* Au3PdS4 (No. 65): r²SCAN E_f -0.12 eV atom⁻¹
* CuNb8Si2S16F6 (P3m1): vdW-DF3-opt2 theoretical Eg 0.00 eV
* Hf8Sc12CsB4S18 (No. 25): GGA-PBEsol crystallographic density Dx 5.84 g/cc, energy above the convex hull of competing phases 52 meV atom⁻¹, total density of states (TDOS) at EF 0.42 per eV per atom
* ScW2AlB4 (P63/mmc): r²SCAN G 164 GPa, tensile modulus 398 GPa
* PtSr2Ge3 (No. 25): r²SCAN theoretical Eg 0.00 eV
* Ta2Cr2O11 (No. 166): r2SCAN+rVV10 crystallographic density Dx 5.08 g/cc, energy above the convex hull of competing phases -8 meV atom⁻¹, cohesive energy 6.08 eV atom⁻¹
* Al4GaTi2Ge (No. 65), (011)-oriented surface, slab: large: the study of adsorption in BEEF-vdW (on RPBE's structures) σ_BEEF-vdW(ΔE_ads(H)) 0.07 eV, σ_BEEF-vdW(ΔE_ads(N)) 0.37 eV, BEEF-vdW error estimate for the adsorption energy of hydrogen relative to that of nitrogen 0.33 eV
* Al2CaO4 (No. 62): PBEsol ΔSCF, scaled to measurement est. first 4f-to-5d transition energy of Ce(III) in absorption 3.38 eV
* ZrHfO4 (No. 14): HSE theoretical minimum direct band gap 5.37 eV
* half-Heusler CoNbSb (No. 216): r²SCAN square root of the Fermi-surface average of v_F² 2.21 10⁵ m/s, ħω_p,a 3.02 eV, Drude plasma frequency for E ∥ b 3.02 eV, ωp,c 3.02 eV
* GaSn2TaO6 (R3): DD-RSH-CAM with spin-orbit coupling theoretical bandgap difference (lowest direct − fundamental, DD-RSH-CAM) 0.44 eV
* K7AsS2 (No. 194): HSE06+D3 magnetization M 0.00 Bohr magnetons per atom
* Ga6ZnMg16PbAg8S32 (No. 111), (221)-oriented surface: r²SCAN (remark: may be polar) surface energy σ 0.72 J m-2
* AlNi8Y7F40 (No. 3): r2SCAN+U highest magnetic moment on any atom 1.75 μB, saturation magnetization 0.00 T, E(lowest non-FM order) − E(FM) -8 meV per magnetic atom
* Zr31N32 (No. 221): r²SCAN mean atomic volume 12.2 Å³/atom
* Ru2AlSi (P4/mmm), (110) surface: r²SCAN workfunction 4.76 eV
* La2W3O12 (C2/c): r²SCAN mean atomic volume 15.2 Å³/atom
* Cu23Sc6 (No. 225), H_i defect: r²SCAN H binding energy (one added atom) 0.73 eV, relaxation volume Ω_rel of an interstitial hydrogen atom -1.7 Å3, H-induced change in net cell magnetic moment (one atom added) 0.00 μB
* Ta7B2C6 (No. 194): r²SCAN mean atomic volume 10.7 Å³/atom
* VAl2O4 (No. 74): r2SCAN+U highest magnetic moment on any atom 2.13 μB, saturation magnetization 0.00 T, E(lowest non-FM order) − E(FM) -229 meV per magnetic atom
* Co3Au2HgSn2 (Fmmm): r²SCAN magnetization M 0.60 Bohr magnetons per atom
* Ta3HfCu3O11 (No. 15): r2SCAN+U crystallographic density Dx 8.43 g/cc, energy above the convex hull of competing phases 43 meV atom⁻¹
* BaH2 (No. 225): HSE valence-band Nv*K* at the HSE06 level 0.9, hole mass mh along the lowest-mass direction with the HSE06 hybrid functional 0.45 m_e, HSE06 hole effective mass along the heaviest direction 0.45 m_e, assured hole complexity factor calculated with the HSE06 hybrid functional 0.9, assured HSE06 hole DOS effective mass 0.43 m_e
* ReW7Si4 (No. 123): r²SCAN G 182 GPa, tensile modulus 450 GPa
* Ni2CuS4 (No. 227), (310)-oriented surface: r²SCAN surface energy σ 0.72 J m-2
* SnMgNa2Si4O12 (No. 13): r²SCAN E_f -2.76 eV atom⁻¹
* Ir7Ta (No. 123), without spin polarization: r²SCAN mean atomic volume 14.5 Å³/atom
* InNbMoO7 (P-3): r2SCAN+rVV10 G 25 GPa, tensile modulus 66 GPa
* Tl3AsO4 (No. 173): HSEsol theoretical minimum direct band gap 3.49 eV, theoretical band gap with SOC 3.19 eV, crystallographic density Dx 7.35 g/cc
* GaBeMgF7 (No. 198): a hybrid's calculation of manganese's light (HSE06 ΔSCF on r2SCAN+U's structure, scaled to measurement) photon energy of Mn(II) emission 2.49 eV
* Al2RuMg (No. 225), (100)-oriented surface: r²SCAN workfunction 3.66 eV
* RuSc4Cl6 (No. 55): r2SCAN+rVV10 E_f -1.96 eV atom⁻¹